Calculated properties

When Er2FeGa8 intermetallic (P4/mmm) is calculated with DFT-r2SCAN, the formation enthalpy is -0.4 eV per atom.

We ran r2SCAN+rVV10 on bismuth indium sulfide (Bi3InS6) (R3m) and found that its density is 6.16 g cm⁻³, its energy relative to the most stable decomposition products is 42 meV per atom and its E_coh per atom is 3.37 eV per atom.

When K2AlHF4 (P4/mmm) is calculated with DFT-HSE06, the formation enthalpy is -2.8 eV per atom.

When Nd3FeO6 (Cmc21) is calculated with r2SCAN+U (remark: 4f moments left out), the maximum local magnetic moment is 3.74 μB, the μ_0M_s is 0.39 T and the FM stabilisation energy against the most favourable competing order is 1 meV per magnetic atom.

We ran DFT-HSE06 on MgZn2Te3 (Cmc21) (wavelength: 248) and found that its n(248 nm, HSE06) is 3.26 and its birefringence at 248 nm from the HSE06 band structure is 0.085.

We ran DFT-r2SCAN on SrCoGa4 intermetallic (Pmma) and found that its width of the hyperbolic energy window is 0.00 eV, its metric chroma (C*) is 1, its color coordinate L* is 79.8, its red–green coordinate a* is 0.00, its b* is 0.0 and its smallest principal value of ħω_p is 3.20 eV.

When tantalum iron boride (TaFeB3) (Cmcm) is calculated with DFT-r2SCAN, the formation enthalpy is -0.5 eV per atom.

We ran DFT-r2SCAN on Y4Ni3Rh (Pmm2) and found that its 300 K resistivity of 8-nm-wide square nanowires from r2SCAN, corrected for spin-orbit interaction where applicable is 32.3 μΩ-cm, its electron mean free time in the Drude model at 300 K is 10.6 fs, its r2SCAN Ziman electron-phonon resistivity at 77 K, SOC-corrected where applicable is 6.43 μΩ-cm, its plasma energy ħω_p (r2SCAN) is 3.69 eV, its relative increase in electron-phonon resistivity with temperature at 300 K in r²SCAN (spin-orbit correction included, if any) is 0.350 % per K and its resistivity anisotropy ρ_max/ρ_min (r2SCAN, with any spin-orbit correction) is 2.99.

When yttrium indium nitride (YInN2) (Pmma) is calculated with DFT-r2SCAN, the cell volume per atom is 16 A^3/atom.

When ordered W0.875Mo0.125Se2 (P-6m2) is calculated with HSE06, on the structure from r2SCAN+rVV10, the electronic contribution to the relative permittivity at the HSE06 level is 11.49.

We ran DFT-r2SCAN on lead metagermanate (R-3) and found that its cell volume per atom is 16 A^3/atom. When PbGeO3 (P2/c) is measured, the volume is 15.95 Å³/atom (diffraction).

We ran DFT-r2SCAN on barium zirconium oxide (Ba6ZrO8) (Fm-3m) and found that its B0 is 80 GPa.